Sr2Zn3(PO4)2(TeO3)2 in P2_1/c, No. 14
functional: HSE06
calculated band gap: 5.37 eV

tetradymite (Bi2Te2S)
functional: GW (G₀W₀@r2SCAN)
calculated band gap: 0.85 eV
experiment: band gap = 0.22 eV (polycrystal, from the Seebeck coefficient against temperature)

Cs2MgNp2Se6 in C2/m
functional: HSE06
calculated band gap: 2.34 eV

PtCu in P4/mmm, No. 123
functional: r2SCAN
calculated band gap: 0.00 eV

RbLiCeBr6 in P-31c, No. 163
functional: r2SCAN+rVV10
calculated band gap: 1.52 eV

LiHoAuAl in F-43m, No. 216
functional: HSE06
remark: 4f levels left out
calculated band gap: 0.47 eV

Ca3ThPu2N6 in C2/m, No. 12
functional: r2SCAN
calculated band gap: 0.35 eV

C9H8MnO6 in P21
functional: HSE06
calculated band gap: 3.91 eV

MgZn2MoN4 in I-42m
functional: HSE06
calculated band gap: 2.91 eV

Sc4BBrCl4 in C2/m
functional: HSE06
calculated band gap: 0.00 eV

LiMn3Se2S4 in P-3m1, No. 164
functional: HSE06
calculated band gap: 0.00 eV

nickel orthotitanate in Fd-3m, No. 227
functional: HSE06
calculated band gap: 3.94 eV

GeSb4S7 in P2_1/m, No. 11
functional: HSE06
calculated band gap: 1.63 eV

VFeP in P21/m
functional: HSE06
calculated band gap: 0.00 eV

Pd6Pt2Al in C2/m
functional: r2SCAN
calculated band gap: 0.00 eV

CsY2Ag3S5 in Cmcm, No. 63
functional: HSE06
calculated band gap: 2.59 eV

FeTe3O7Cl in P2_1/c, No. 14
functional: r2SCAN+U+rVV10
calculated band gap: 2.55 eV

Ca3InSb3 in Pnma, No. 62
functional: HSE06
calculated band gap: 0.61 eV

SrY3Fe in Pm-3m, No. 221
functional: r2SCAN
calculated band gap: 0.00 eV

Ba2LaNbO6 in Fm-3m, No. 225
functional: r2SCAN
calculated band gap: 3.58 eV

C10H6N6O3 in P-1, No. 2
functional: HSE06
calculated band gap: 3.10 eV

KH2Br in Pmmn, No. 59
functional: HSE06
calculated band gap: 6.13 eV

vanadyl arsenate in Pnma, No. 62
functional: GW (G₀W₀@r2SCAN)
calculated band gap: 3.96 eV

Fr2LiTlBr6 in Fm-3m, No. 225
functional: HSE06
calculated band gap: 1.61 eV